DFT results

When lautite (CuAsS) (Pnma) is calculated with PET-MAD-S 1.6 (machine-learned potential), the volume is 19.3 Å^3/atom. Measurements on it find a volume of 19.37 Å³/atom (diffraction).

We ran DFT-PBE on Sn2SiGe (Imm2) and found that its volume is 28.8 Å^3/atom.

We ran DFT (LDA) on bcc elemental potassium and found that its volume is 58.6 Å^3/atom. In the lab, it shows a volume of 71.77 Å³/atom (66 K, diffraction).

We ran MACE-MPA-0+D3(BJ) (machine-learned potential) on AlBiLaScO6 (R3, No. 146) and found that its volume is 12.2 Å^3/atom.

When Cr2VO6 (P42/mnm, No. 136) is calculated with SevenNet-l3i5 (machine-learned potential), the volume is 10.2 Å^3/atom.

We ran SevenNet-0 (machine-learned potential) on ordered Ta0.5Nb0.5N (Pc, No. 7) and found that its volume is 11.0 Å^3/atom.

We ran PET-MAD-S 1.6 (machine-learned potential) on ordered Cd0.75Zn0.25Se (P3m1, No. 156) and found that its volume is 27.3 Å^3/atom.

We ran DFT-PBEsol on TiMo (Cmmm) and found that its volume is 15.4 Å^3/atom.

When ZnCd4S3Se2 (Imm2, No. 44) is calculated with DFT (LDA), the volume is 24.3 Å^3/atom.

When ordered AlP0.5As0.5 (P3m1, No. 156) is calculated with MACE-MPA-0 (machine-learned potential), the volume is 22.1 Å^3/atom.

We ran DFT (LDA) on lutetium scandium oxide (P3m1, No. 156) and found that its volume is 11.2 Å^3/atom.

When Zn2Hg3SeTe4 (Cm, No. 8) is calculated with DFT-PBEsol, the volume is 31.5 Å^3/atom.